DFT results

vdW-DF-cx run on WMoSTe3 in Pmc21, +3% biaxial strain in the (001) plane, other dimensions held finished: electron effective mass = 0.56 m0
PW91 run on Si8C5Ge3 in Cm (remark: doubtful: it includes the strain energy of another functional's geometry) finished: ΔH_f = 0.2 eV per atom
rVV10 run on Ni2FeClBr5 in P3m1 finished: net magnetic moment μ = 0.9 Bohr magnetons per atom
DFT (PBE) run on Pb2Si in Imm2, +0.75% uniaxial strain along [100] finished: atomic volume = 35 A^3/atom
PBE+rVV10L run on CoNi3Ge2Si2 in P4mm, uniaxial [001] strain of -0.8% finished: DOS within ~0.2 eV of E_F = 0.224 states/eV per atom
PET-OMat-S (machine-learned potential) run on TaSi4Ge5 in Cm finished: ΔH_f = 0.3 eV per atom
rev-vdW-DF2 run on MoTeO6 in Pmn2_1, -0.5% equibiaxial strain in (010) finished: atomic volume = 12 A^3/atom
DFT (PBE) run on PbSi5N8 in R-3m finished: atomic volume = 10 A^3/atom
DFT (PBE) run on ZnAl2CGe in P3m1, at 4 GPa (remark: doubtful) finished: change in cell volume = -9.490 %
DFT (PBEsol) run on LiGaO2 in Cmmm finished: atomic volume = 11 A^3/atom [measured: LiGaO2 (Pna21): volume 10.75 Å³/atom (diffraction)]
DFT (PBE) run on Nb2MoWS8, sheet, +1% biaxial strain in its plane finished: DOS within ~0.2 eV of E_F = 0.367 states/eV per atom, total energy per atom referenced to zero strain = 2.929 meV/atom, mean normal membrane stress (tension positive) = 1.431 N/m
GLLB-SC run on Ga3Al3AsP5 in P1, pressurized to 1.5 GPa finished: harmonic average of the effective mass of holes over crystal directions = 0.302 m0